{"compound": "Ta2MnZnO8", "space_group": "C2, No. 5", "method": "r2SCAN+U", "volume [Å³ per atom]": 10.9}
{"compound": "rhombohedral Co17Gd2", "method": "r²SCAN", "volume [Å³ per atom]": 12.6, "experiment": "volume = 13.01 Å³/atom (diffraction)"}
{"compound": "WYSr2O6", "space_group": "P21/c, No. 14", "method": "r2SCAN+U", "volume [Å³ per atom]": 14.0}
{"compound": "GaTi2Si", "space_group": "Amm2, No. 38", "method": "r²SCAN", "volume [Å³ per atom]": 15.6}
{"compound": "InPtPd2", "space_group": "P4/mmm, No. 123", "method": "r²SCAN", "volume [Å³ per atom]": 16.0}
{"compound": "Fe9ZrLa2", "space_group": "R-3m, No. 166", "method": "r²SCAN", "volume [Å³ per atom]": 15.9}
{"compound": "Sc5PTe4", "space_group": "R-3m, No. 166", "method": "r²SCAN", "volume [Å³ per atom]": 24.1}
{"compound": "VAlTlF6", "space_group": "Imma, No. 74", "method": "r2SCAN+U", "volume [Å³ per atom]": 14.2}
{"compound": "Ga2Ag13", "space_group": "P-1, No. 2", "method": "r²SCAN", "volume [Å³ per atom]": 17.1}
{"compound": "Pt12CrMg3", "space_group": "P4/mmm, No. 123", "method": "r²SCAN", "volume [Å³ per atom]": 15.1}
{"compound": "OsInLi4O6", "space_group": "C2, No. 5", "method": "r²SCAN", "volume [Å³ per atom]": 9.8}
{"compound": "InTmPbBr6", "space_group": "P-31c, No. 163", "method": "r2SCAN+rVV10", "volume [Å³ per atom]": 36.1}
{"compound": "PaY2Tl2S6", "space_group": "C2/m, No. 12", "method": "r2SCAN+rVV10", "volume [Å³ per atom]": 28.3}
{"compound": "GaIrRuGe", "space_group": "F-43m, No. 216", "method": "r²SCAN", "volume [Å³ per atom]": 13.8}
{"compound": "Zn2AuPt5", "space_group": "Pbam, No. 55", "method": "r²SCAN", "volume [Å³ per atom]": 15.1}
{"compound": "Au2Pt8Ni", "space_group": "C2/m, No. 12", "method": "r²SCAN", "volume [Å³ per atom]": 15.4}
{"compound": "In3Ga7", "space_group": "C2/m", "method": "r²SCAN", "volume [Å³ per atom]": 21.2}
{"compound": "Nb2MnCa2O8", "space_group": "C2/c, No. 15", "method": "r2SCAN+U", "volume [Å³ per atom]": 12.6}
{"compound": "MnCuCs2Se4", "space_group": "Fddd, No. 70", "method": "r2SCAN+rVV10", "volume [Å³ per atom]": 30.9}
{"compound": "UPb2Se4", "space_group": "Pbam, No. 55", "method": "r2SCAN+rVV10", "volume [Å³ per atom]": 30.1}
{"compound": "SnPdRhMn", "space_group": "I-4m2, No. 119", "method": "r²SCAN", "volume [Å³ per atom]": 15.8}
{"compound": "Ni2UBaAs2", "space_group": "P-3m1, No. 164", "method": "r²SCAN", "volume [Å³ per atom]": 20.9}
{"compound": "C12H17NO5S", "space_group": "P-1, No. 2", "method": "r2SCAN+rVV10", "volume [Å³ per atom]": 8.7}
{"compound": "Y2PdZn2", "space_group": "C2/m", "method": "r²SCAN", "volume [Å³ per atom]": 21.2}